Within HSEsol, quadruple perovskite Mn₇BiO₁₂ (Cm, #8) is found to have a maximum local spin moment of 3.624 μ_B.

The (001) surface of monoclinic VRb₂Se₅ (C2, #5) (14.8 Å film) was studied in HISS (remark: not the ground state), where its maximum local spin moment equals 1.056 μ_B.

Within r2SCAN meta-GGA, the (112̄0) surface of trigonal RhTaBaO₆ (P312, #149) (5.3 Å film) is found to have a maximum local spin moment of 0.000 μ_B.

Within WC, orthorhombic MnMgTeSe (Pmm2, #25) is found to have a maximum local spin moment of 4.213 μ_B.

trigonal PdIrCs₂O₆ (P3̄m1, #164) was studied in HLE17 (remark: not the ground state), where its maximum local spin moment equals 1.416 μ_B.

The (001) surface of triclinic Co₂CuAs₂O₈ (P1̄, #2) (12.4 Å film) was studied in HISS, where its maximum local spin moment equals 2.701 μ_B.

tetragonal MoVO₅ (P4/n, #85) was studied in mBJ, where its maximum local spin moment equals 0.945 μ_B. In the lab, it shows an ordered moment of 0.41 μB (for V, 2 K, neutron powder diffraction).

The (100) surface of orthorhombic Zn₂MnN₃ (Cmc2₁, #36) (9.4 Å film) was studied in HSE06 hybrid DFT (remark: not the ground state), where its maximum local spin moment equals 1.923 μ_B.